Simulation summary

With DD-RSH-CAM+SOC, we obtain for Cs incorporated on the Rb sublattice in RbCu2I3 (Pnma) (1 in 8) a theoretical largest energy gap near the Fermi level of 4.502 eV and a theoretical energy gap between occupied and unoccupied states of 4.502 eV.
Calculations on Sn incorporated on the Ga sublattice (site 2 of 5) in In2Ga5P4As3 (Cm) (1 in 10) with HSE yield a theoretical largest energy gap near the Fermi level of 1.226 eV and a theoretical energy gap between occupied and unoccupied states of 0.000 eV.
Calculations on K3NaAg2As2 (Pm) with HSEsol+SOC yield a theoretical largest energy gap near the Fermi level of 1.449 eV and a theoretical energy gap between occupied and unoccupied states of 1.449 eV.
With HSE06+SOC, we obtain for a neutral Sc vacancy in RbScCr2O8 (C2/m) (48-atom cell) (remark: doubtful: the cell, or its vacuum, may be too small for this result) a theoretical largest energy gap near the Fermi level of 2.262 eV, a theoretical energy gap between occupied and unoccupied states of 0.400 eV, a total spin moment per cell of 1 Bohr magnetons and a highest spin moment of any atom of 0.144 Bohr magnetons.
With HSE, we obtain for Mn incorporated on the Cu sublattice in delafossite CuGaO2 (25% Mn) (remark: doubtful: the moment doesn't fit the electron count, so bands are partly filled on this k-mesh) a theoretical largest energy gap near the Fermi level of 1.312 eV, a theoretical energy gap between occupied and unoccupied states of 0.000 eV, a total spin moment per cell of 4.25 Bohr magnetons and a highest spin moment of any atom of 3.797 Bohr magnetons. In experiments on undoped CuGaO2 (R-3m), the band gap is 2.55 eV (powder, optical absorption).
Calculations on a neutral F vacancy in Rb2CdNiF6 (Fm-3m) (30-atom cell) with r²SCAN (remark: not the ground state) yield a theoretical largest energy gap near the Fermi level of 0.892 eV and a theoretical energy gap between occupied and unoccupied states of 0.688 eV.
With r²SCAN, we obtain for KHO (P21/c) a theoretical largest energy gap near the Fermi level of 4.555 eV and a theoretical energy gap between occupied and unoccupied states of 4.555 eV.
With r²SCAN, we obtain for the neutral H interstitial in RbCrCl3 (C2/c) (40-atom cell) (remark: not the ground state) a theoretical largest energy gap near the Fermi level of 0.940 eV and a theoretical energy gap between occupied and unoccupied states of 0.940 eV.